Computed values

When monoclinic SnCdCu2Te3S (space group Cm) is calculated with PET-OMat-S (machine-learned potential), the Voigt–Reuss–Hill shear modulus is 19.00 GPa, the isotropic Young's modulus in the Voigt–Reuss–Hill (VRH) scheme is 50.25 GPa, the maximum zone-centre vibrational frequency of the computational cell is 273.1 1/cm, the formation energy referenced to the I-42m phases of Cu2CdSnTe4 and Cu2CdSnS4 is 14.85 meV atom⁻¹, the ν (Hill average) is 0.322 and the longitudinal sound speed in the polycrystalline material is 3.584 km s⁻¹.
We ran PET-OMat-S (machine-learned potential) on orthorhombic CaIn2S4 (calcium indium sulfide) (space group Cccm) and found that its Voigt–Reuss–Hill shear modulus is 16.01 GPa, its isotropic Young's modulus in the Voigt–Reuss–Hill (VRH) scheme is 41.69 GPa, its ν (Hill average) is 0.302, its longitudinal sound speed in the polycrystalline material is 3.864 km s⁻¹, its polycrystalline transverse sound velocity is 2.058 km s⁻¹ and its θ_D from the mean sound velocity is 234.2 K.
We ran SOGGA on monoclinic Pb2Sb2O7 (Naples yellow) (space group C2/m) and found that its Voigt–Reuss–Hill shear modulus is 10.30 GPa, its isotropic Young's modulus in the Voigt–Reuss–Hill (VRH) scheme is 29.67 GPa, its ν (Hill average) is 0.441, its longitudinal sound speed in the polycrystalline material is 3.899 km s⁻¹ and its polycrystalline transverse sound velocity is 1.272 km s⁻¹.
We ran PET-OMat-S (machine-learned potential) on tetragonal CdPtSc (space group I4mm) and found that its Voigt–Reuss–Hill shear modulus is 41.15 GPa, its isotropic Young's modulus in the Voigt–Reuss–Hill (VRH) scheme is 108.3 GPa, its single-crystal elastic constant C11 is 135.1 GPa, its single-crystal elastic constant C12 is 105.8 GPa, its single-crystal elastic constant C13 is 68.04 GPa and its single-crystal elastic constant C33 is 133.3 GPa.
We ran PET-OMat-S (machine-learned potential) on W2GaC (space group P63/mmc) and found that its Voigt–Reuss–Hill shear modulus is 79.09 GPa, its isotropic Young's modulus in the Voigt–Reuss–Hill (VRH) scheme is 209.3 GPa, its single-crystal elastic constant C11 is 289.1 GPa, its single-crystal elastic constant C12 is 119.6 GPa, its single-crystal elastic constant C13 is 173.6 GPa and its single-crystal elastic constant C33 is 266.4 GPa.
We ran r2SCAN on orthorhombic InP (indium(III) phosphide) (space group Cmc21) and found that its Voigt–Reuss–Hill shear modulus is 34.24 GPa, its isotropic Young's modulus in the Voigt–Reuss–Hill (VRH) scheme is 87.98 GPa, its ν (Hill average) is 0.285, its longitudinal sound speed in the polycrystalline material is 4.918 km s⁻¹, its polycrystalline transverse sound velocity is 2.698 km s⁻¹ and its θ_D from the mean sound velocity is 303.3 K. When InP (F-43m) is measured, the Poisson's ratio is 0.292 (isotropic average of measured elastic constants), the transverse speed of sound is 3.1 km/s and the Debye temperature is 420 K. When InP (zincblende, F-43m) is measured, the shear modulus is 36.5 GPa (isotropic polycrystal average), the Young's modulus is 92 GPa (single crystal, 300 K, any direction within (111) plane, derived from measured elastic constants, ultrasound velocity) and the longitudinal speed of sound is 5.13 km/s (300 K).
When tetragonal NiCoNbSi2 (space group I-4m2) is calculated with HSE06 (remark: doubtful), the Voigt–Reuss–Hill shear modulus is 96.79 GPa, the isotropic Young's modulus in the Voigt–Reuss–Hill (VRH) scheme is 249.2 GPa, the single-crystal elastic constant C11 is 300.1 GPa, the single-crystal elastic constant C12 is 129.8 GPa, the single-crystal elastic constant C13 is 146.2 GPa and the single-crystal elastic constant C33 is 311.7 GPa.
When rhombohedral Ge7S5Se2 (space group R-3m) is calculated with PBEsol, the Voigt–Reuss–Hill shear modulus is 52.14 GPa, the isotropic Young's modulus in the Voigt–Reuss–Hill (VRH) scheme is 125.3 GPa, the single-crystal elastic constant C11 is 135.7 GPa, the single-crystal elastic constant C12 is 28.54 GPa, the single-crystal elastic constant C13 is 46.63 GPa and the single-crystal elastic constant C33 is 116.0 GPa.